First-principles data

| Crystal | Symmetry | System | Theory | Remark | Result | expt. |
|---|---|---|---|---|---|---|
| Cu₂Li₂SeSiTe₃ | Cm, No. 8 | - | r2SCAN meta-GGA | - | ΔH_f -0.40 eV/atom | - |
| B2O3 | P-6 | no spin | r2SCAN meta-GGA | - | volume 13.6 A^3/atom | B2O3 (P3121): volume = 9.05 Å³/atom (diffraction) |
| CuGe₂N₃ | Cmc2₁, No. 36 | - | HSE06 hybrid DFT | - | calculated minimum direct band gap 1.74 eV; calculated band gap with SOC 1.51 eV | - |
| MgSnY | I4/mmm, No. 139 | H interstitial (Hᵢ) | r2SCAN meta-GGA | - | H–host binding energy for a single guest atom 0.27 eV; partial atomic volume of a single added H atom -1.7 Å^3; difference in total cell magnetic moment (with minus without one interstitial H atom) 0.00 μB | - |
| HfAlSi | Cmcm | (010) surface, slab: large | r2SCAN meta-GGA | - | ΔE_H* (r2SCAN) 0.06 eV | - |
| AlKTe₂ | C2/c, No. 15 | - | r2SCAN+rVV10 | - | B_0 23 GPa | - |
| Li₁₆O₉ | I4/mmm, No. 139 | - | HSE06 hybrid DFT | - | ΔH_f -1.77 eV/atom | - |
| Lu₂S₃ | Fddd, No. 70 | - | r2SCAN meta-GGA | - | shear modulus 38 GPa; elastic modulus 94 GPa | - |
| β-Li₃O₄Ta | C2/c, No. 15 | - | r2SCAN meta-GGA | - | net magnetization 0.00 μB/atom | - |
| AgAsMgS₃ | P2₁3, No. 198 | - | r2SCAN meta-GGA | - | volume 22.2 A^3/atom | - |
| CuLiSe₄Y₂ | Pmn2₁, No. 31 | - | r2SCAN meta-GGA | - | net magnetization 0.00 μB/atom | - |
| CuTe | P3m1, No. 156 | - | RPBE | on (0001) | E_pzc from RPBE 0.45 V; double-layer capacitance (RPBE) 13.2 μF/cm² | - |
| zinc-blende AsIn | - | - | r2SCAN+rVV10 | - | volume 28.1 A^3/atom | volume = 27.79 Å³/atom (diffraction) |
| Ce₇O₂₄Pa₂Pt₂Y₂ | Immm, No. 71 | - | HSE06 hybrid DFT | - | calculated minimum direct band gap 1.87 eV | - |
| Al₂Mo₃N₆ | P6₃/mcm, No. 193 | element: N, hole: whole | r2SCAN, with a whole hole | - | N K-edge energy at the first inflection point (full core hole) 397.9 eV; energy of the first absorption maximum at the nitrogen K edge in the full-core-hole (FCH) approximation 398.6 eV; N K-edge XANES first-peak cross section (full core hole) 1.949 Mb; energy of the strongest N K-edge peak (full core hole) 398.6 eV | - |
| MgSiO3 | Pmma | - | r2SCAN meta-GGA | - | density 3.01 g/cc; E_hull (compound itself excluded from the hull) 107 meV atom⁻¹; crystal binding energy relative to isolated atoms 5.94 eV/atom | MgSiO3 (phase not stated): density = 3.16 g/cm³ |
| Cu₂SSe₂Si | Cmc2₁, No. 36 | - | r2SCAN+rVV10 | - | volume 19.2 A^3/atom | - |
| AlBi₄CsSn₂Ti₉ | P6̄m2, No. 187 | - | r2SCAN+rVV10 | - | B_0 39 GPa | - |
| SnSe4 | I-42d | - | r2SCAN+rVV10 | - | net magnetization 0.00 μB/atom | - |
| NiCu2Be2 | P4/mbm | (110) surface, no spin | r2SCAN meta-GGA | - | γ_surf 1.77 J/m^2 | - |
| Dy₁₅O₂₅Tl | P1, No. 1 | - | r2SCAN meta-GGA | - | volume 14.7 A^3/atom | - |
| PrPtSb | P-6m2 | - | r2SCAN meta-GGA | 4f levels left out | calculated E_g 0.00 eV | - |
| Ru8PdPt | R3m | - | r2SCAN meta-GGA | - | net magnetization 0.00 μB/atom | - |
| Rb2MgZn2Si2H12 | R-3m | (0001) surface | r2SCAN meta-GGA | - | ionization potential (IP) 6.22 eV | - |
| CdSSeZn | Pmc2₁, No. 26 | - | HSE06 hybrid DFT | - | calculated E_g 2.26 eV | Cd0.5Zn0.5S0.5Se0.5 (wurtzite, P63mc): band gap = 2.43 eV (film, 300 K, optical transmission) |
| Ga₃V(110) | I4/mmm, No. 139 | - | r2SCAN+rVV10 | - | γ_surf 1.55 J/m^2 | - |
| rock-salt OZr | - | - | r2SCAN meta-GGA | - | volume 12.0 A^3/atom | volume = 12.33 Å³/atom (diffraction) |
| InMo₃S₃ | P6₃/m, No. 176 | - | r2SCAN+rVV10 | - | volume 19.9 A^3/atom | - |
| LuCuO3 | Pnma | (100) surface | r2SCAN+U+rVV10 | - | γ_surf 1.46 J/m^2 | - |
| In₃N₄Ta₉ | P3̄1m, No. 162 | - | r2SCAN meta-GGA | - | ΔH_f -0.68 eV/atom | - |
| MoNi₁₂Zn₃ | P4/mmm, No. 123 | - | r2SCAN meta-GGA | - | transport spin polarization (negative if minority spins dominate) 0.00 %; ħω_p (minimum over directions) 1.21 eV; highest Drude plasma frequency along any direction 3.02 eV; ρλ figure of merit 18.3 10⁻¹⁶ Ω m²; resistivity–mean free path product along the most favorable axis 13.0 10⁻¹⁶ Ω m²; ρλ along the worst axis 100.3 10⁻¹⁶ Ω m² | - |
| PtRu₃(0001) | R3̄m, No. 166 | sites: 2 | RPA, on RPBE's structures | - | H adsorption energy (RPA) -0.14 eV | - |